DFT results

formula	space group	system	theory	atomic volume [Å^3/atom]	experiment
Zr2CoGe	#11	-	r2SCAN	17.8	-
Ti2Co3NiAl6	#107	-	HISS	12.7	-
TiTa2NbC2	#6	-	PBEsol	13.4	-
TlCuAgInCl6	#146	-	r2SCAN	28.3	-
SrAg2Zn	#166	-	HSE06	25.1	-
C40 CrSi2	#180	-3.6% [0001] uniaxial strain	PBEsol	11.4	unstrained CrSi2 (P6422): volume = 12.02 Å³/atom (diffraction)
CsRb3AuI2Cl	#6	-	PBEsol	44.4	-
ScHfP2	#123	-	BEEF-vdW	18.2	-
Ta2C	#58	-	r2SCAN	13.8	Ta2C (P-3m1): volume = 13.77 Å³/atom (293 K, diffraction)
LaAuS2	#166	-	r2SCAN	31.1	-
ZrCu2	Cmcm	-	PBEsol	15.1	-
4H-ZnS	P63mc	at 7.5 GPa	PET-OMat-S (machine-learned potential)	18.5	ZnS (4-layer polytype, P63mc) at ambient pressure: volume = 19.81 Å³/atom (diffraction)
ScPS	P4/nmm	-	LDA	15.7	-
MgAgCu2	#139	-	PBEsol	14.2	-
YZnSn2	P4/nmm	+1% biaxial strain in the (001) plane	LDA	22.0	-
AgSc2In	#123	-	r2SCAN	21.3	-